Computed values

trigonal Zn3Se2Te (P3m1, #156) by DFT (r2SCAN) (remark: without LO-TO splitting) -> top zone-centre optical mode 227 cm-1
hexagonal NiCu2Sn2 (P-6m2, #187) by DFT (r2SCAN) (remark: without LO-TO splitting) -> top zone-centre optical mode 243 cm-1
tetragonal Cu2CdPbS4 (I-42m, #121), keeping the Cu2CdGeS4 lattice by DFT (r2SCAN) (remark: without LO-TO splitting) -> top zone-centre optical mode 357 cm-1
orthorhombic Ag2SiSe3 (Cmc2_1, #36) by DFT (r2SCAN) (remark: without LO-TO splitting) -> top zone-centre optical mode 450 cm-1
tetragonal V2RhSi2 (P4/mbm, #127) by DFT (PBEsol) (remark: without LO-TO splitting) -> top zone-centre optical mode 498 cm-1
trigonal Be3Zn3Se5Te (P3m1, #156) by DFT (PBEsol) (remark: without LO-TO splitting) -> top zone-centre optical mode 538 cm-1
tetragonal Zr2SiAsTe2 (P-4m2, #115), biaxially strained by +0.75% in the (001) plane by rVV10 (remark: without LO-TO splitting) -> top zone-centre optical mode 316 cm-1
orthorhombic TaW2Mo (Immm, #71), at 4 GPa by DFT (r2SCAN) (remark: without LO-TO splitting) -> top zone-centre optical mode 260 cm-1
ZrTiAs2 (P-3m1) by PET-OMat-S (machine-learned potential) (remark: without LO-TO splitting) -> top zone-centre optical mode 255 cm-1
hexagonal CuAg (P-6m2, #187), keeping the PdAg lattice by SevenNet-0 (machine-learned potential) (remark: without LO-TO splitting) -> top zone-centre optical mode 157 cm-1
tetragonal Cd4HgSeTe4 (I-4, #82), -1.2% uniaxial deformation along [110] by Stillinger-Weber (force field) (remark: without LO-TO splitting) -> top zone-centre optical mode 230 cm-1
β-HgS (F-43m), +1% uniaxial strain along [001] by DFT (r2SCAN) (remark: without LO-TO splitting) -> top zone-centre optical mode 161 cm-1 [expt.: HgS (F-43m): highest zone-centre phonon 177 cm⁻¹ (film, optical spectra)]